- Al1 Ca2 O6 Sb1 [P21/c, #14]: DFT-r2SCAN ion-clamped dielectric constant (r²SCAN) 3.63
- (11-1) Ag3 Gd1 Ir3 Na1 O32 S8 surface [C2, #5]: DFT-r2SCAN (remark: may be polar) surface energy γ 0.51 J/m²
- SnB2O4 [Pbcn]: DFT-HSE06 computed energy gap 3.60 eV
- Ga1 Na1 O3 Sr1 [Pna21, #33]: DFT-r2SCAN computed energy gap 3.59 eV
- CsHf12Ge12Sb8Te4 [Fmmm]: r²SCAN+rVV10 atomic volume 24.4 Å3/atom
- Al1 Cu8 Lu7 Pt16 [P4/mmm, #123]: DFT-r2SCAN computed energy gap 0.00 eV
- ordered Mg0.5Cd0.5Te0.5Se0.5 [R3m, #160]: r²SCAN+rVV10 shear modulus μ 15 GPa, Young's modulus E 40 GPa
- O4 Pt1 Zn2 [P4122, #91]: DFT-HSE06 ΔE_f -1.12 eV per atom
- Mn5FeGe3 [P63/mcm]: DFT-r2SCAN (remark: the magnetic order is undecided) magnetization M 0.00 μ_B/atom
- Al6 Ca2 O11 [Pnnm, #58]: DFT-r2SCAN ion-clamped dielectric constant (r²SCAN) 2.90
- Mg3 N4 W1 [I-43m, #217]: DFT-r2SCAN magnetization M 0.00 μ_B/atom
- Ca3MoO6 [R-3c]: DFT-r2SCAN shear modulus μ 52 GPa, Young's modulus E 133 GPa
- FeSb3 [Im-3]: DFT-r2SCAN largest atomic magnetic moment 1.70 Bohr magnetons, J_s 0.00 T, spin polarization ratio at the Fermi energy (absolute value) 0.00 %, energy change from FM to the most stable non-FM ordering -42 meV per magnetic atom
- Al1 Mg4 O16 Ti7 [P-1, #2]: r²SCAN+U ΔE_f -3.15 eV per atom
- Pd15 Te4 [I-43d, #220]: DFT-r2SCAN atomic volume 16.6 Å3/atom
- As1 Sr1 [P-62m, #189]: DFT-HSE06 computed lowest direct bandgap 1.50 eV, computed E_g (with SOC) 0.56 eV
- CsY3Te4 [R-3m]: r²SCAN+rVV10 ΔE_f -1.61 eV per atom
- Ge2 Ni1 [Fm-3m, #225], isolated P impurity: DFT-r2SCAN solution energy of P 0.07 eV, phosphorus solution energy E_sol at saturation 0.59 eV, change in supercell volume due to one P atom -1.9 Å^3, ΔH_sol(saturation) − ΔH_sol(elemental reference) 0.52 eV
- B2 Fe5 Ga2 [Cmce, #64], neutral point defect Va_Ga: DFT-r2SCAN change in net magnetic moment per vacancy 1.05 Bohr magnetons
- Na2 O5 Ti2 [C2/m, #12]: DFT-HSE06 computed energy gap 5.09 eV
- Mg3 O16 Ru1 W4 [P-1, #2]: r²SCAN+U computed lowest direct bandgap 0.54 eV
- Ca4 Ge1 Se5 Y2 [C2/m, #12]: DFT-r2SCAN D_calc 4.29 g cm⁻³, energy above the lowest-energy combination of other phases 88 meV per atom, cohesive energy E_c 4.77 eV per atom
- S1 Si1 Te1 [Cc, #9]: DD-RSH-CAM with spin-orbit coupling computed DD-RSH-CAM minimum direct gap minus fundamental gap 0.34 eV
- Ca2PtCuAs2 [P-6m2], (10-12) surface: DFT-r2SCAN E_ad (intact CH4, r2SCAN) -0.15 eV
- Be1 N2 Ti1 [Pnma, #62]: DFT-r2SCAN D_calc 3.94 g cm⁻³, energy above the lowest-energy combination of other phases 72 meV per atom, cohesive energy E_c 5.95 eV per atom
- cubic perovskite TlMgF3: DFT-r2SCAN computed energy gap 4.65 eV
- SnSi9 [I-4]: DFT-r2SCAN bulk modulus B 89 GPa
- Al1 La1 O5 Sr2 [P21/c, #14]: an estimate of Ce³⁺'s light (PBEsol ΔSCF and a learned potential's force constants, scaled to measurement) estimated E_em (Ce³⁺, 5d→4f) 2.69 eV
- Pb1 Sn1 Te2 [Pmc21, #26]: r²SCAN+rVV10 ΔE_f -0.36 eV per atom
- Sr3LuHfO5N [Cc], (001) surface: DFT-r2SCAN (remark: may be polar) surface energy γ 1.25 J/m²
- double perovskite La2MgTiO6: DFT-r2SCAN magnetization M 0.00 μ_B/atom
- (31-2) ordered RhIn0.8Al0.2 surface [C2/m, #12]: r²SCAN+rVV10 surface energy γ 1.55 J/m²